Computed values

Within r2SCAN, trigonal BaGaGeH (P3m1) is found to have an average volume per atom of 21.5 Å³/atom.

In experiments on SiC (F-43m) at ambient pressure, the volume is 10.35 Å³/atom (diffraction). 3C-SiC (F-43m) (at 12 GPa) was studied in Vashishta (force field), where its average volume per atom equals 9.9 Å³/atom.

rhombohedral NaLiNb₂O₆ (R3) was studied in PBEsol, where its average volume per atom equals 11.4 Å³/atom.

Within PBE+U, monoclinic Mn₂Sn₄O₉F₂ (C2/m) is found to have an average volume per atom of 14.3 Å³/atom.

Within PBE, orthorhombic Sc₂InGa₃N₆ (Amm2) is found to have an average volume per atom of 11.0 Å³/atom.

tetragonal TaVN₂ (P4/mmm) was studied in PBEsol, where its average volume per atom equals 9.6 Å³/atom.

monoclinic SnZnO₂ (P2₁/m) was studied in PBE+D3(BJ), where its average volume per atom equals 15.0 Å³/atom.

As measured, CuZn (Pm-3m) has a volume of 12.77 Å³/atom (diffraction). Within PBEsol, CuZn (R-3m) is found to have an average volume per atom of 12.4 Å³/atom.